As measured, C14H10N4O4 (P-1) has a volume of 10.53 Å³/atom (298 K, diffraction). Calculations on C14H10N4O4 (P-1) with rVV10 yield a volume of 10.2 Å3/atom.

Calculations on CdSn5Te6 (C2/m) (+1% biaxial strain parallel to (001)) with r²SCAN yield a total energy per atom referenced to zero strain of 1.217 meV atom⁻¹ and a direction-averaged in-plane stress σip (positive for tension) of 0.634 GPa.

With PBEsol, we obtain for Cs2GaH4F (P4/mmm) a volume of 19.6 Å3/atom.

With SevenNet-l3i5 (machine-learned potential), we obtain for CdHg3Zn3Te7 (R3m) (-2.4% biaxial strain parallel to (0001)) a volume of 32.5 Å3/atom.

With SCAN+rVV10, we obtain for C10H12N2 (Cc) (pressurized to 1.5 GPa) a calculated VBM–CBM gap of 2.79 eV.

With HSE06, we obtain for Cd3AsCl3 (Pm) an electron band mass of 0.22 m_e.

With r²SCAN, we obtain for La3In2Ga (P-3m1) (-0.8% biaxial strain in the (11-20) plane) an out-of-plane strain ε⊥ for the (11-20) orientation of 0.513 %.

Calculations on FeAsP (P2/m) with HSE06 yield a calculated VBM–CBM gap of 1.15 eV.

Calculations on TiCoSn (P-62m) with PBEsol yield a density of electronic states g(E) within roughly 0.2 eV on either side of the Fermi level of 0.649 states/eV per atom, a spin polarization near EF of 31.22 % and a largest on-site spin moment of 0.583 Bohr magnetons.

Calculations on Eu2Zn2GeSn (P-6m2) with HSE06 (remark: doubtful: it relaxed to a cell whose proportions differ from the given one's by over 8%) yield a magnetic moment per atom of 2.34 μB/atom.

Calculations on LaAuCdAs2 (P3m1) with PET-OMAD-S (machine-learned potential) yield an elastic stiffness c11 of 118.0 GPa, an elastic stiffness c12 of 46.00 GPa, an elastic stiffness c13 of 23.02 GPa, an elastic stiffness c33 of 52.63 GPa and an elastic stiffness c44 of -4.13 GPa.

With HSE06+D3(BJ), we obtain for HfW2O8 (P-3m1) a calculated lowest direct band-gap energy E_dir of 5.159 eV.

With HSE06, we obtain for Li2Al2SeS3 (P1) (P1 site ordering, fraction of unlike pairs = 58%) a relative energy vs. C2 ordering of 80.79 meV atom⁻¹.

With r²SCAN, we obtain for Fe3Pt2Pd5 (P4/mmm) a magnetic moment per atom of 1.14 μB/atom.

Calculations on Pb2Zn2SSe3 (R3m) with HSE06 yield a formation energy of -0.60 eV atom⁻¹.

Calculations on Ga6NPAs4 (Pm) with PBEsol yield a calculated VBM–CBM gap of 0.00 eV.

With r²SCAN, we obtain for HgMg2S2Se (R3m) a volume of 24.8 Å3/atom.

Calculations on V7Mo2 (C2/m) (at 4 GPa) with optB88-vdW yield a volume of 13.7 Å3/atom.

Calculations on CdGa3 (Cmmm) (+2% strain applied along the [010] axis) with PBEsol yield a volume of 18.9 Å3/atom.

Calculations on MgAg2HfSe4 (I-4) with BEEF-vdW yield a hole eff. mass (directional harmonic avg.) of 1.222 m_e, an arithmetic mean of the Voigt and Reuss shear moduli of 10.22 GPa, an isotropic Young's modulus in the Voigt–Reuss–Hill (VRH) scheme of 28.30 GPa, an elastic stiffness c11 of 50.37 GPa and an elastic stiffness c12 of 34.66 GPa.

With r²SCAN, we obtain for MnNi5Ga6 (Immm) (+2% biaxial strain parallel to (001)) (remark: not the ground state; doubtful: it relaxed to a cell whose proportions differ from the given one's by over 8%) a density of electronic states g(E) within roughly 0.4 eV on either side of the Fermi level of 0.459 states/eV per atom, a spin polarization near EF of -10.40 %, a largest on-site spin moment of 3.501 Bohr magnetons, a total energy per atom referenced to zero strain of 6.131 meV atom⁻¹ and a direction-averaged in-plane stress σip (positive for tension) of 3.685 GPa.

Calculations on Y2Zr2Se3S3 (Pm) with r²SCAN yield a volume of 25.7 Å3/atom.

With BLYP, we obtain for Mn6PtAl (Pm-3) a magnetic moment per atom of 2.28 μB/atom.

With r²SCAN, we obtain for cadmium stannate (Fddd) a calculated VBM–CBM gap of 0.92 eV.

With HSE06, we obtain for CrAu3 (Pm-3m) (+1% biaxial strain in the (001) plane) a magnetic moment per atom of 1.19 μB/atom.

With rSCAN, we obtain for Ga4Al2AsSb5 (C2) (-1% biaxial strain in the (001) plane) a calculated VBM–CBM gap of 0.82 eV.

With N12, we obtain for YAgAl (Imm2) a density of electronic states g(E) within roughly 0.2 eV on either side of the Fermi level of 0.612 states/eV per atom.

With PBEsol, we obtain for LiCrS2 (C2/m) a minimum first-shell distance around Li of 2.550 Å and a longest Li–neighbour distance in the first coordination sphere of 2.577 Å.

In experiments on CaBPO5 (P3221), the highest zone-centre phonon is 1230 cm⁻¹ (powder, FTIR absorption). Calculations on stillwellite-type calcium borophosphate with MACE-MPA-0 (machine-learned potential) (remark: without LO-TO splitting) yield a highest phonon wavenumber at q = 0 (without LO–TO splitting) of 1170 1/cm.

With r²SCAN, we obtain for WAlS4 (C2/m) a volume of 19.0 Å3/atom.

With LDA+SOC, we obtain for Fe4ZnGaN2 (P-6m2) a calculated VBM–CBM gap of 0.00 eV.

Calculations on W2Co3Ni3 (R32) (+1.5% biaxial strain in the (0001) plane) with r²SCAN yield a density of electronic states g(E) within roughly 0.2 eV on either side of the Fermi level of 0.691 states/eV per atom, a total energy per atom referenced to zero strain of 7.035 meV atom⁻¹ and a direction-averaged in-plane stress σip (positive for tension) of 6.434 GPa.